trigonal Ba4Cu2S3 [P-3m1, trigonal]
functional: DFT (r2SCAN)
mass per unit volume: 4.69 g/cm³
energy above the convex hull of competing phases: 51 meV/atom
energy of cohesion: 4.33 eV per atom
density of states at the Fermi energy: 0.19 per eV per atom

cubic CsNiCrBr6 [F-43m, cubic]
functional: r2SCAN+U
formation energy from the elements: -0.93 eV per atom

α-Cs2MoO4 [Pnma]
functional: r2SCANh
atomic volume: 23.1 Å3/atom
measured: volume 23.15 Å³/atom (diffraction)

B2O3 [Pc]
functional: DFT (r2SCAN)
calculated band-gap energy: 7.26 eV
measured: B2O3 (phase not stated): band gap 9.0 eV

orthorhombic CuPS [Imm2, orthorhombic]
functional: DFT (r2SCAN)
B_0: 90 GPa

NaAlTe2 [I4/mcm]
functional: r2SCAN+rVV10
net magnetization: 0.00 Bohr magnetons per atom

tetragonal ZnMn2O4F2 [P42/mnm, tetragonal]
functional: DFT (PBE)
mass per unit volume: 4.96 g/cm³
energy above the convex hull of competing phases: 139 meV/atom
energy of cohesion: 4.38 eV per atom

cubic LiBa2IO6 [Fm-3m, cubic]
functional: DFT (r2SCAN)
calculated minimum vertical gap between the valence and conduction bands: 3.07 eV

tetragonal Tl2HgSnTe4 [I-42m, tetragonal]
functional: DFT (PBEsol)
mass per unit volume: 8.26 g/cm³
density of states at the Fermi energy: 0.04 per eV per atom

NaCuS [Cmcm]
functional: r2SCAN+rVV10
atomic volume: 18.9 Å3/atom

hexagonal TaFe6Ge6 [P6/mmm, hexagonal]
functional: DFT (PBE)
mass per unit volume: 8.95 g/cm³
energy above the convex hull of competing phases: 26 meV/atom
energy of cohesion: 4.76 eV per atom
density of states at the Fermi energy: 0.65 per eV per atom

hexagonal BaAlSbO [P63mc, hexagonal]
functional: DFT (r2SCAN)
mass per unit volume: 4.83 g/cm³
energy above the convex hull of competing phases: 165 meV/atom
energy of cohesion: 4.63 eV per atom

ZnCo(SeO3)2 [C2]
functional: DFT (r2SCAN)
maximum atomic magnetic moment μ_max: 2.45 Bohr magnetons
net magnetization: 0.00 T
energy advantage of parallel spin alignment over the best alternative arrangement: -24 meV per magnetic atom

orthorhombic Rb2LiLuSb2 [Ibam, orthorhombic]
functional: DFT (r2SCAN)
mass per unit volume: 4.55 g/cm³
energy above the convex hull of competing phases: -34 meV/atom
energy of cohesion: 2.94 eV per atom

triclinic NaYF4 [P1, triclinic]
functional: DFT (PBE)
formation energy from the elements: -3.68 eV per atom
measured: NaYF4 (alloy, P-6): formation enthalpy -3.992 eV/atom (298 K, oxide melt solution calorimetry)

monoclinic Ce2U5O13 [C2, monoclinic]
functional: r2SCAN+U
calculated band-gap energy: 0.28 eV

tetragonal Cu2BeI4 [I-4, tetragonal]
functional: HSE06+D3
calculated band-gap energy: 3.88 eV

rhombohedral Rb2OsNbO6 [R-3m, rhombohedral]
functional: DFT (r2SCAN)
calculated minimum vertical gap between the valence and conduction bands: 0.23 eV

Ni2BH [I4/mcm]
functional: a learned potential, which relaxed it where DFT didn't
MLIP equilibrium volume V_0: 7.04 Å3/atom
energy of formation from structural optimisation using only a machine-learning force field: -0.099 eV per atom
energy above hull (E_hull) from relaxation with only a machine learning interatomic potential: 119 meV/atom

tetragonal Ba2ThO4 [I4/mmm, tetragonal]
functional: hybrid DFT (HSE06)
formation energy from the elements: -3.14 eV per atom

monoclinic LuSeF [P21/m, monoclinic]
functional: r2SCANh
calculated band-gap energy: 3.18 eV

LiCo3FeS5 [P1]
functional: r2SCANh
net magnetization: 0.10 Bohr magnetons per atom

KAuO2 [C2/c]
functional: DFT (r2SCAN)
atomic volume: 20.0 Å3/atom
measured: KAuO2 (Pmmm): volume 15.75 Å³/atom (diffraction)

tetragonal Ti4CoSi3 [I4/mcm, tetragonal]
functional: the learned potential PET-OMATPES, at its own relaxed structure and not DFT's
MLIP-relaxed volume: 14.07 Å3/atom
MLIP formation energy (MLIP-relaxed structures): -0.734 eV per atom
energy relative to competing phases from a machine-learning potential at its own optimized geometries: 61 meV/atom